Computed values

| compound | space group | method | remark | result | observed |
|---|---|---|---|---|---|
| monoclinic CaCoGa<sub>3</sub> | C2/m, #12 | r²SCAN | - | resistivity times mean free path along worst axis 37.7 ×10⁻¹⁶ Ω m²; spin polarisation of current 77 % | - |
| monoclinic Li<sub>3</sub>La<sub>2</sub>PaSe<sub>6</sub> | C2/m, #12 | HSE | - | calculated band gap 0.00 eV | - |
| orthorhombic Ba<sub>5</sub>(BO<sub>3</sub>)<sub>3</sub>F | Pnma, #62 | HSE | - | calculated band gap 5.68 eV | optical gap 5.3 eV (orthorhombic, Sr5(BO3)3F type, single crystal, 300 K, optical absorption) |
| hexagonal TbCuSi | P6<sub>3</sub>/mmc, #194 | r²SCAN | 4f levels left out | calculated band gap 0.00 eV | - |
| tetragonal LaMgGeSi | I4<sub>1</sub>/amd, #141 | r²SCAN | metallic, and in good metals electrons carry most of the heat | bulk over shear modulus 1.31; longitudinal sound speed 5.42 km/s; transverse sound speed 3.34 km/s; mean sound speed 3.68 km/s; Debye temperature 391 K; minimum lattice thermal conductivity 0.86 W/(m K) | - |
| tetragonal NbVCrRu | P4mm, #99 | r²SCAN | - | magnetisation 0.010 T; spin polarisation at Fermi level -43 % | - |
| monoclinic La<sub>3</sub>Ru<sub>2</sub>Ga<sub>2</sub> | P2<sub>1</sub>/m, #11 | r²SCAN | - | mean Bader charge (La) 1.20 e; mean Bader charge (Ru) -1.18 e; mean Bader charge (Ga) -0.62 e | - |
| LiCa2Br5 | Cmcm | r2SCAN+rVV10 shifted to the HSE06 gap | - | onset of direct absorption at 1 per μm 6.05 eV; calculated onset above band gap 0.37 eV; onset of direct absorption at 10 per μm 6.23 eV; direct absorption at 589 nm 0.00 per μm; efficiency of an ideal solar cell 0.5 μm thick by direct absorption 0.0 % | - |
| Li4GeO4 | Cmcm | r²SCAN | - | elastic constant (C11) 173 GPa; elastic constant (C12) 47.1 GPa; elastic constant (C13) 55.3 GPa; elastic constant (C22) 152 GPa; elastic constant (C23) 57.3 GPa; elastic constant (C33) 177 GPa | - |
| K5Ce2(SO4)6·H2O | Cc | r2SCAN+U | - | magnetisation 0.021 T; spin polarisation at Fermi level 100 % | - |
| triclinic C<sub>13</sub>H<sub>18</sub>N<sub>6</sub>O | P-1, #2 | r2SCAN+rVV10 shifted to the HSE06 gap | - | onset of direct absorption at 1 per μm 3.91 eV; calculated onset above band gap 0.01 eV; onset of direct absorption at 10 per μm 4.21 eV; direct absorption at 589 nm 0.00 per μm; efficiency of an ideal solar cell 0.5 μm thick by direct absorption 0.1 % | - |
| rhombohedral CoNi<sub>2</sub>IrAl<sub>4</sub> | R-3m, #166 | r²SCAN | - | magnetisation 0.24 T; spin polarisation at Fermi level -21 % | - |
| monoclinic K<sub>3</sub>Pu<sub>2</sub>TiS<sub>6</sub> | C2/m, #12 | r²SCAN | - | mean electron effective mass 1.20 m_e | - |
| Zr2Ti5Ni2Al | P4/mbm | r²SCAN | - | width of hyperbolic range 0.00 eV; mean interband ε2 from 800 to 2500 nm 44 | - |
| monoclinic Ta<sub>2</sub>Ir<sub>2</sub>SnGe | Pm, #6 | r²SCAN | - | volume 18.8 Å³/atom | - |
| tetragonal ordered Na<sub>2</sub>Se<sub>0.5</sub>S<sub>0.5</sub> | P4/mmm, #123 | r²SCAN | - | electrons per atom (filled shells, Se 4p) 5.4; band centre from the valence band top (filled shells, Se 4p) -0.59 eV; electrons per atom (filled shells, S 3p) 5.4; band centre from the valence band top (filled shells, S 3p) -0.71 eV | - |